According to DFT (PBE), Co3Al8(100) (C2/m, monoclinic) (film 8.0 angstroms in thickness) has a calculated band gap of 0.00 eV.
At the rev-vdW-DF2 level, a sheet of Ge2Sb2Se5 (P-3m1) (2 layers) shows an ionization potential of 5.15 eV.
According to DFT (PBEsol), PbSbAsO6 (P-31c, trigonal) (remark: doubtful: the cell and its end members may not have kept one structure) has an energy of mixing from PbAs2O6 and PbSb2O6 in the P-31m structure of 11.56 meV/atom.
According to rev-vdW-DF2, a tin substitutional on gallium in HfZrAuGa3 (R3m, rhombohedral) (substituted fraction x = 1/12) has a density of states within about 0.4 eV of the Fermi level of 0.552 states/eV per atom.
According to PET-OMat-S (machine-learned potential), Mn substituting for Co in CoNi3Al4 (P4/mmm) (1 in 4) has a substitution energy of 0.74 eV.
At the DFT (PBE) level, ZnHgSTe(11-20) (R3m, rhombohedral) (film 4.3 angstroms in thickness) shows a calculated band gap of 1.65 eV.
According to r2SCAN meta-GGA, Al2MnCu (P4/mmm, tetragonal) has a magnetic moment of 0.66 μB/atom.
At the DFT (PBEsol) level, TiWRh2(110) (P4/mmm, tetragonal) (film 9.8 angstroms in thickness) shows a work function of 4.39 eV.
At the DFT-LDA level, neutral antisite carbon on the silicon sublattice in NbSiC2 (P6_3mc, hexagonal) (32-atom simulation cell) shows a density of states within about 0.4 eV of the Fermi level of 0.391 states/eV per atom.
At the DFT (PBE) level, Pb2ZrTiO6 (I4mm) (remark: doubtful) shows a mean electronic relative permittivity of 6.412, a long-wavelength refractive index (mean over directions) of 2.532 and a birefringence (extraordinary less ordinary index) of -0.073. As measured, PbZr0.5Ti0.5O3 (alloy, P4mm) has a refractive index of 2.54 (film, ellipsometry at 633 nm). As measured, PbZr0.5Ti0.5O3 (perovskite, P4mm) has an electronic permittivity of 5.64 (film, spectroscopic ellipsometry).
According to r2SCAN meta-GGA, a cobalt substitutional on nickel in Fe2PdNi (P4/mmm, tetragonal) (with 25% cobalt) has a density of states within about 0.4 eV of the Fermi level of 0.662 states/eV per atom, a spin polarisation near the Fermi level of -60.10 %, a net spin moment of the cell of 28.2 μB and a largest spin moment on one atom of 2.992 μB.
At the HSE06 hybrid DFT level, Li2ClBr(11-20) (P3m1, trigonal) (film 12.0 angstroms in thickness) shows a calculated band gap of 6.50 eV.
According to r2SCAN meta-GGA, Ag2Ni3Sn2 (Cm, monoclinic) has a calculated band gap of 0.00 eV.
According to PET-OMat-S (machine-learned potential), a tungsten substitutional on niobium in HfNbGa4 (Pmmm, orthorhombic) (substituted fraction x = 1/6) has a substitution energy of 1.42 eV.
At the PET-OMat-S+D3(BJ) (machine-learned potential) level, a 2D form of MoCrO5S (Pm, monoclinic) (1-layer-thick film) shows a cleavage energy of 0.26 J/m2.
According to DFT-LDA, Zr substituting for Ta in TiTaNbC3 (I4mm) (1 in 5) has a lattice constant a of 3.111 Å, a lattice constant c of 13.16 Å, a mean distance from the doped site to its 6 nearest neighbours of 2.245 Å and a change in volume per atom of 1.018 %.